Crystal; Space group; observed; Functional; Result
LaZn3N3; P63/mmc; -; r²SCAN; "number of 2p electrons per nitrogen atom in filled states 4.5; band center ε_2p − E_VBM of occupied N states -2.70 eV"
triclinic C7H7NO5U; P-1; -; r2SCAN+rVV10 shifted to the HSE06 gap; "E_onset (direct absorption, α = 1/μm) 3.94 eV; theoretical E_onset − Eg 0.10 eV; E_onset (direct absorption, α = 10/μm) 4.80 eV; α at 589 nm (direct transitions only) 0.00 per μm; photovoltaic efficiency limit of a 0.5 μm film from direct optical transitions 0.1 %"
monoclinic VCrSi4; C2/m; -; r²SCAN; net spin moment 0.00 μ_B/atom
orthorhombic La7VO7Se5; Cmcm; -; r²SCAN; formation energy -3.12 eV atom⁻¹
tetragonal ScRh2Ge; P4/mmm; -; r²SCAN; product of resistivity and electron mean free path along the least favourable axis 28.0 ×10⁻¹⁶ Ω m²
monoclinic C10H4Cl2N4S4; P21/c; -; r2SCAN+rVV10; "electron effective mass along b 0.39 m0; conduction-band effective mass at 5° from the normal to the (001) plane 1.9 m0; electron effective mass at 5° from the a axis 6.0 m0"
orthorhombic CoPt3; Pmmm; -; r²SCAN; average interband contribution to Im(ε) in the 800–2500 nm range 63
tetragonal Sc2AuGa; P4/mmm; -; r²SCAN; theoretical energy gap including spin-orbit interaction 0.00 eV
monoclinic NaCaBeCl5; C2/c; -; HSE06; theoretical energy band gap 6.81 eV
monoclinic TlGa2Cl8; C2/m; -; r2SCAN+rVV10; "Vzz(Tl) 9.29 ×10²¹ V/m²; (Vxx − Vyy)/Vzz at the Tl site 0.57; Vzz(Ga) -4.84 ×10²¹ V/m²; (Vxx − Vyy)/Vzz at the Ga site 0.04; magnitude of CQ(Ga) 20.0 MHz; highest-frequency Ga NQR line 10.0 MHz"
triclinic AcInSn2Br8; P-1; -; r2SCAN+rVV10; "number of 5s electrons per tin atom in filled states 1.9; band center ε_5s − E_VBM of occupied Sn states -5.31 eV; number of 5p electrons per tin atom in filled states 1.5; number of 4p electrons per bromine atom in filled states 5.3; band center ε_4p − E_VBM of occupied Br states -2.52 eV"
orthorhombic NiIn10S10; Pbam; -; r²SCAN; "density of states effective mass for electrons 0.19 m0; CB effective density of states at 300 K 2e+18 per cm³; ΔE to next CB 0.73 eV; effective mass of a hole (m*h) 0.52 m0; hole DOS effective mass 0.61 m0; NV (300 K) 1.2e+19 per cm³"
Sr3Pd7Al2; R-3m; -; r²SCAN; "L* 80; a* 0.00; b* value 6; C* value in CIELAB color space 6"
orthorhombic TiTaNb; Fmm2; -; r²SCAN; volume 17.8 Å3/atom
orthorhombic Sc3CoZn; Fmmm; -; r²SCAN; "average QTAIM charge of Sc 1.32 e; average QTAIM charge of Co -2.33 e; average QTAIM charge of Zn -1.62 e"
LaAg6Zn6; Immm; -; r²SCAN; "unscreened Drude plasma frequency ħω_p 5.01 eV; minimum principal-axis bare plasma energy ħω_p,min 4.94 eV; lowest-energy plasmon 9.17 eV; −ε′/ε″ (633 nm) 1.0; αs (opaque sample) 26 %; luminous transmittance T_lum for a 10 nm thin film 29 %"
monoclinic lutetium oxide fluoride; -; -; r²SCAN; "nearest-neighbour bond length d(Lu–O) 2.18 angstrom; nearest-neighbour bond length d(Lu–F) 2.24 angstrom"
(NH4)3(HSO4)(SO4); C2; (NH4)3(HSO4)(SO4) (P-1): volume 8.59 Å³/atom (126 K, diffraction); r2SCAN+rVV10; volume 8.5 Å3/atom
monoclinic Sr3In2; C2/c; -; r²SCAN; product of resistivity and electron mean free path along the least favourable axis 39.4 ×10⁻¹⁶ Ω m²
Cs2CaPaSe4; P2/m; -; r2SCAN+rVV10; "number of 5p electrons per cesium atom in filled states 6.0; band center ε_5p − E_VBM of occupied Cs states -9.64 eV; number of 6d electrons per protactinium atom in filled states 2.4; number of 5f electrons per protactinium atom in filled states 1.8; band center ε_5f − E_VBM of occupied Pa states -0.96 eV; number of 4p electrons per selenium atom in filled states 4.9"
SrGaF6; Fm-3m; -; r²SCAN; "unscreened Drude plasma frequency ħω_p 0.89 eV; lowest-energy plasmon 1.06 eV; transparency window width above the plasmon energy 8.75 eV; αs (opaque sample) 88 %; luminous transmittance T_lum for a 10 nm thin film 98 %; average interband contribution to Im(ε) in the 800–2500 nm range 1.1"
triclinic NaEuP2S6; P-1; -; r²SCAN; "nearest-neighbour bond length d(P–S) 2.01 angstrom; nearest-neighbour bond length d(Na–S) 2.86 angstrom; nearest-neighbour bond length d(Eu–S) 2.89 angstrom"
La4YGa5; P4/mmm; -; r²SCAN; "width of the hyperbolic region 0.00 eV; average interband contribution to Im(ε) in the 800–2500 nm range 38"
monoclinic IrAsTe4; P2/m; -; r2SCAN+rVV10; formation energy -0.16 eV atom⁻¹